Computed values

Crystal, Space group, Case, Method, Result, expt.
cubic Hg4Se3Te, "P-43m, no. 215", -, PBE, transverse sound velocity vt of the polycrystalline aggregate 1.317 km s⁻¹; Debye temperature from elastic constants 138.5 K, -
zinc-blende CdTe, "F-43m, no. 216", -, r²SCAN, average volume per atom 35 Å³/atom, volume = 34.01 Å³/atom (diffraction)
rhombohedral AsCNaO, "R3m, no. 160", -, SevenNet-l3i5 (machine-learned potential), frequency of the lowest Γ-point optical mode (negative values denote imaginary frequencies) 30.71 cm⁻¹, -
B11 AgZr, -, +2.4% [110] uniaxial strain, r²SCAN, calculated band gap 0.0 eV, -